[SOGGA] Al6AgCuTi4 (C2/m, #12): average volume per atom = 15 Å^3/atom
[TM] AuLa2LiO2Se2 (P-4m2, #115), biaxial ε∥ = +1.6%, (001) plane: average volume per atom = 19 Å^3/atom
[PBEsol] InAg4Au (P3m1, #156): average volume per atom = 18 Å^3/atom
[r2SCAN] MnAu2GeSe4 (I-42m, #121): average volume per atom = 25 Å^3/atom
[PBEsol] PdSe2F (C2221, #20), uniaxial [100] strain of +3%: average volume per atom = 19 Å^3/atom
[EAM (force field)] Au5Pt (Cmmm, #65), biaxial ε∥ = -2.4%, (100) plane: average volume per atom = 17 Å^3/atom
[PBEsol] double perovskite WMgBa2O6 (Fm-3m, #225): average volume per atom = 13 Å^3/atom; vs measured: volume 13.32 Å³/atom (diffraction)
[r²SCAN+D3(BJ)] SnHfSe3Te (P3m1, #156): average volume per atom = 27 Å^3/atom
[HISS] Be2Cd2MgTe5 (I-4m2, #119): average volume per atom = 29 Å^3/atom
[PET-MAD-S 1.6 (machine-learned potential)] SnZn2Ca (Fm-3m, #225): average volume per atom = 21 Å^3/atom
[r²SCAN+rVV10] CuAl3P2Se2 (P-4m2): average volume per atom = 21 Å^3/atom
[PBEsol] ScRbC2S4O2 (P-1, #2): average volume per atom = 20 Å^3/atom
[LDA] ZnHgCd2Se4 (R3m, #160): average volume per atom = 26 Å^3/atom
[PBEsol] Pb2Y (Cmcm, #63), biaxial ε∥ = -1.5%, (100) plane: average volume per atom = 27 Å^3/atom; vs measured: unstrained Pb2Y (Cmcm): volume 27.77 Å³/atom (diffraction)
[HSE06] Ag3MnS4 (I-42m, #121): average volume per atom = 22 Å^3/atom
[r2SCAN] Sn2K2Se5S (P1, #1): average volume per atom = 32 Å^3/atom
[HSE06] Sb3Al2PAs4 (R3m, #160): average volume per atom = 30 Å^3/atom
[PET-OMat-S (machine-learned potential)] La2AsTe (R-3m, #166), biaxial ε∥ = -0.5%, (11-20) plane: average volume per atom = 32 Å^3/atom
[r2SCAN] Ta2AsP (Cm, #8): average volume per atom = 17 Å^3/atom
[SCAN0] cubic antiperovskite Ca3GeO (Pm-3m, #221), uniaxial [001] strain of +0.75%: average volume per atom = 21 Å^3/atom; vs measured: unstrained Ca3GeO (Pm-3m): volume 21.14 Å³/atom (diffraction)
[r²SCAN+D3(BJ)] SrCd3Ga (I4mm): average volume per atom = 24 Å^3/atom
[PBEsol] Cu2MgSiSTe3 (Cm, #8): average volume per atom = 25 Å^3/atom
[MS1] BeCd3Te4 (I-42m): average volume per atom = 31 Å^3/atom
[PBEsol] FeLaSi3 (Fmm2, #42): average volume per atom = 17 Å^3/atom
[MS-B86bl] GaIn3SbAs3 (P3m1, #156): average volume per atom = 29 Å^3/atom
[AM05] LiO (P42/mnm, #136): average volume per atom = 10 Å^3/atom; vs measured: LiO (P63/mmc): volume 8.37 Å³/atom (diffraction)
[Stillinger-Weber (force field)] HgZnSSe (Cc, #9): average volume per atom = 24 Å^3/atom
[HSE06] Cu8Ru (I4/mmm, #139), at p = 12 GPa: average volume per atom = 11 Å^3/atom
[GFN1-xTB (tight binding)] BeSe (P42/mnm): average volume per atom = 18 Å^3/atom
[LDA] CdCN2 (R-3m, #166): average volume per atom = 9 Å^3/atom
[r2SCAN] GaIn3Sc4Sr4 (I4mm, #107): average volume per atom = 31 Å^3/atom
[LDA] ZnRuNbHf (I4/mmm, #139): average volume per atom = 16 Å^3/atom